hexagonal ordered Ta0.5Nb0.5C (P-6), [0001] axis strained uniaxially by +0.75% by PET-OMat-S (machine-learned potential) -> energy relative to the unstrained cell 1.091 meV/atom, uniaxial stress, positive in tension 3.759 GPa
monoclinic InGaAl2N4 (Pm) by DFT-r2SCAN -> calculated band gap 2.1 eV
monoclinic Cs3AlO3 (P21/c), sheared by +1.5% between the [100] and [010] axes by PET-OMat-S (machine-learned potential) -> energy relative to the unstrained cell 0.108 meV/atom, shear stress 0.100 GPa
tetragonal RuAl2 (I4/mmm) by MACE-MPA-0 (machine-learned potential) -> shear modulus (Hill average) 113.5 GPa, Young's modulus (Hill average) 280.0 GPa, elastic constant C11 273.2 GPa, elastic constant C12 127.4 GPa, elastic constant C13 113.2 GPa, elastic constant C33 322.1 GPa
Hf2SSe3 (P3m1), -1% biaxial strain in the (0001) plane by PBE+D3(BJ) -> volume 23 Å³/atom
fcc Al by DFT-PBE -> density of states within about 0.2 eV of the Fermi level 0.389 states/eV per atom, mean Fermi velocity 15.00 10⁵ m/s, shear modulus (Hill average) 32.34 GPa, Young's modulus (Hill average) 85.32 GPa, elastic constant C11 115.2 GPa, elastic constant C12 60.30 GPa; vs measured: shear modulus = 25 GPa (approximate), Young's modulus = 70 GPa (thin rod), C11 = 108.2 GPa (fcc, single crystal, 298 K), C12 = 60.8 GPa (fcc, single crystal)
rhombohedral CoPSe3 (R-3) by DFT-r2SCAN -> density of states within about 0.2 eV of the Fermi level 0.361 states/eV per atom
rhombohedral PbHgS2 (R-3m) by DFT-PBEsol -> volume 23 Å³/atom
inverse perovskite Sc3AlC by DFT-PBE (remark: doubtful) -> density of states within about 0.2 eV of the Fermi level 0.201 states/eV per atom
3R-WS2, biaxially strained by -2.25% in the (0001) plane, cell otherwise fixed by HSE06@PBE -> calculated smallest direct gap 2.856 eV; vs measured: unstrained WS2 (3R, R3m): smallest direct gap = 2.06 eV (77 K, A exciton transition energy, exciton binding not added)
orthorhombic Zr11VO24 (Pmm2) by DFT-PBE -> lattice constant a 7.262 Å, lattice constant b 10.75 Å, lattice constant c 5.282 Å, density 5.795 g/cm³, mean distance to the nearest neighbour 2.032 Å
In3Ga3NAs5 (Pm), -0.8% uniaxial strain along [001] by DFT-PBEsol -> energy relative to the unstrained cell 0.569 meV/atom, uniaxial stress, positive in tension -0.943 GPa
ZrPb2O6 (C222), at 1.5 GPa by DFT-r2SCAN -> lattice constant a 6.009 Å, lattice constant b 10.79 Å, lattice constant c 6.906 Å, density 4.461 g/cm³, mean distance to the nearest neighbour 1.980 Å, mean distance from the Pb site to its 4 nearest neighbours 2.034 Å
Sr3CrN3 (P63/m), at 10 GPa by vdW-DF-cx -> density of states within about 0.4 eV of the Fermi level 0.304 states/eV per atom
tetragonal Cs2LiInCl6 (P4/mmm) by HSE06@PBE -> calculated band gap 2.3 eV
monoclinic Mg2GeO2Se2 (Cm), [010] axis strained uniaxially by -4.5% by DFT-PBEsol -> energy relative to the unstrained cell 10.84 meV/atom, uniaxial stress, positive in tension -3.595 GPa
cubic AuZn3 (Pm-3m) by PW91 -> formation energy -0.1 eV/atom; vs measured: AuZn3 (Pm-3n): formation enthalpy = -93.8 kJ/mol (298 K)
orthorhombic IrWO5 (Amm2) by DFT-PBEsol -> volume 13 Å³/atom
hexagonal BP (P63/mmc), [1-100] axis strained uniaxially by +1% by DFT (LDA) -> energy relative to the unstrained cell 1.796 meV/atom, uniaxial stress, positive in tension 3.891 GPa
hexagonal V2WMoS8 (P-6m2) by rev-vdW-DF2 -> density of states within about 0.4 eV of the Fermi level 0.321 states/eV per atom, spin polarisation near the Fermi level -15.81 %, largest spin moment on one atom 0.648 μB
γ-Y2Si2O7 (P21/c) by PET-OMat-S (machine-learned potential) -> volume 13 Å³/atom; vs measured: Y2Si2O7 (C2/m): volume = 12.91 Å³/atom (100 K, diffraction)
rhombohedral CdInAlO4 (R3m) by MACE-MPA-0+D3(BJ) (machine-learned potential) (remark: without LO-TO splitting) -> highest zone-center phonon frequency 653 cm-1
orthorhombic Cd3PbSe4 (Amm2), using the Cd3PbS4 cell parameters by DFT-PBEsol (remark: doubtful: a control may not isolate what it is meant to, or may not be quite as described) -> mean distance to the nearest neighbour 2.615 Å, mean distance from the Se site to its 4 nearest neighbours 2.662 Å
Mo5B2Si (T2), -2.4% isotropic strain within the (001) plane by DFT-r2SCAN -> lattice constant a 5.877 Å, lattice constant c 11.36 Å, density 8.963 g/cm³, mean distance to the nearest neighbour 2.250 Å, shortest distance from B to its first shell of neighbours 1.939 Å, longest distance from B to its first shell of neighbours 2.392 Å; vs measured: unstrained Mo5B2Si (I4/mcm): a = 6.027, c = 11.067 Å; unstrained Mo5B2Si (T2, I4/mcm): density = 8.81 g/cm³